AlB3N4 (Imm2)
functional: PBE+D3(BJ)
me*: 0.66 m_e

rock-salt ScS (Fm-3m), biaxially strained by +4.5% in the (111) plane, cell otherwise fixed
functional: PET-OMat-S (machine-learned potential)
remark: without LO-TO splitting
highest-frequency Γ mode without LO–TO splitting: 254 cm^-1

ZrHfO4 (P2_1/c), uniaxial [001] strain of -1.5%
functional: PBEsol
lowest zone-center optical phonon frequency (negative if imaginary): 83.89 cm^-1

alpha-quartz SiO2 (P3_121)
functional: mBJ
computed minimum direct band gap: 8.603 eV
experiment: SiO2 (P42/mnm): optical gap 8.75 eV (single crystal, 290 K, optical absorption threshold)

HfGe5N8 (R-3m)
functional: PBEsol
computed E_gap: 1.08 eV

V2NiB (I-4)
functional: PBE
formation enthalpy: -0.37 eV atom⁻¹

TiTa2CN2 (P-6m2)
functional: r2SCAN
remark: doubtful
V/N: 10.8 Å³ per atom

Ga3Al3N4As2 (Pmm2)
functional: BLYP
V/N: 15.4 Å³ per atom